DFT results

rhombohedral scandium aluminum nitride Sc<sub>5</sub>Al<sub>3</sub>N<sub>8</sub> (No. 166) by r2SCAN => formation enthalpy -1.8 eV/atom
monoclinic CoAsP (No. 14) by HSE06 => formation enthalpy -0.4 eV/atom
Sc4IrCu2In (R-3m) by PBEsol => formation enthalpy -0.5 eV/atom
orthorhombic La<sub>3</sub>Y<sub>5</sub>ScGa<sub>6</sub> intermetallic (No. 22) by PET-MAD-S 1.6 (machine-learned potential) => formation enthalpy -0.5 eV/atom
monoclinic yttrium gold germanide Y<sub>3</sub>Au<sub>2</sub>Ge<sub>4</sub> (No. 12) by PBEsol => formation enthalpy -0.8 eV/atom
monoclinic Zn<sub>2</sub>Ge<sub>2</sub>SbP<sub>3</sub> (No. 5) by HSE06 => formation enthalpy -0.2 eV/atom
orthorhombic thallium lead bromide TlPbBr<sub>3</sub> (No. 63) by r2SCAN => formation enthalpy -1.2 eV/atom
rhombohedral titanium vanadium carbide TiVC (No. 160) by OFR2 (remark: doubtful: it includes the strain energy of another functional's geometry) => formation enthalpy -0.6 eV/atom
Ca2Rh2SiGeN2 (P21/m) by r2SCAN => formation enthalpy -1.0 eV/atom
trigonal francium silver tin fluoride FrAgSnF<sub>6</sub> (No. 149) by r²SCAN+SOC => formation enthalpy -2.5 eV/atom
monoclinic NiAg<sub>3</sub>Cu<sub>2</sub>Al<sub>8</sub> intermetallic (No. 6) by mBEEF (remark: doubtful: it includes the strain energy of another functional's geometry) => formation enthalpy -0.2 eV/atom
cubic aluminum gallium antimonide Al<sub>3</sub>GaSb<sub>4</sub> (No. 215) by PBEsol => formation enthalpy -0.1 eV/atom
tetragonal scandium silicide Sc<sub>8</sub>Si (No. 139) by PBEsol => formation enthalpy -0.1 eV/atom
monoclinic Y<sub>4</sub>N<sub>2</sub>S<sub>2</sub>Se (No. 12) by mBEEF (remark: doubtful: it includes the strain energy of another functional's geometry) => formation enthalpy -2.2 eV/atom
SnSiGe2 (Imm2) by PBEsol => formation enthalpy 0.1 eV/atom
VMn2Co (Fm-3m) by PBEsol (remark: doubtful) => formation enthalpy -0.1 eV/atom
tetragonal Rb<sub>4</sub>SSe (No. 123) by r2SCAN => formation enthalpy -1.2 eV/atom
W2PdPt5 (C222) by HSE06 (remark: doubtful: it includes the strain energy of another functional's geometry) => formation enthalpy -0.3 eV/atom
orthorhombic Al<sub>6</sub>Ag<sub>2</sub>As<sub>3</sub>PTe<sub>4</sub> (No. 42) by r2SCAN => formation enthalpy -0.5 eV/atom
HfZr2Ga2 (P4/mbm) by PBEsol => formation enthalpy -0.6 eV/atom
Zr2PbO2 (I4/mmm) by optB86b-vdW (remark: doubtful: it includes the strain energy of another functional's geometry) => formation enthalpy -2.2 eV/atom
orthorhombic scandium nickel carbide Sc<sub>3</sub>NiC<sub>4</sub> (No. 71) by WC (remark: doubtful: it includes the strain energy of another functional's geometry) => formation enthalpy -0.6 eV/atom
tetragonal RhPt<sub>8</sub> intermetallic (No. 139) by PET-OMat-S (machine-learned potential) => formation enthalpy 0.0 eV/atom
Cd5SSe3Te (R3m) by PET-MAD-S 1.6 (machine-learned potential) => formation enthalpy -0.7 eV/atom
rhombohedral strontium tungsten sulfide SrW<sub>6</sub>S<sub>8</sub> (No. 148) by r2SCAN => formation enthalpy -0.8 eV/atom
tetragonal LaB<sub>2</sub>C<sub>2</sub> (No. 127) by PBEsol => formation enthalpy -0.5 eV/atom
tetragonal Sr<sub>2</sub>CaMg<sub>3</sub> intermetallic (No. 123) by HSE06 (remark: doubtful: it includes the strain energy of another functional's geometry) => formation enthalpy -0.1 eV/atom
ilmenite lithium niobate by PBEsol => formation enthalpy -2.7 eV/atom; vs experiment: LiNbO3 (rhombohedral, R3c): formation enthalpy = -1342 kJ/mol (powder, 298 K, oxide melt solution calorimetry with thermochemical cycle)
triclinic Pd<sub>2</sub>CoNi<sub>3</sub>Sn<sub>8</sub> intermetallic (No. 1) by r2SCAN => formation enthalpy -0.2 eV/atom
orthorhombic Ag<sub>5</sub>Al<sub>7</sub> intermetallic (No. 65) by SevenNet-0 (machine-learned potential) => formation enthalpy -0.1 eV/atom
hexagonal MoPt<sub>3</sub> intermetallic (No. 194) by r2SCAN => formation enthalpy -0.3 eV/atom
monoclinic cadmium mercury selenide CdHgSe<sub>2</sub> (No. 8) by vdW-DF-cx (remark: doubtful: it includes the strain energy of another functional's geometry) => formation enthalpy -0.3 eV/atom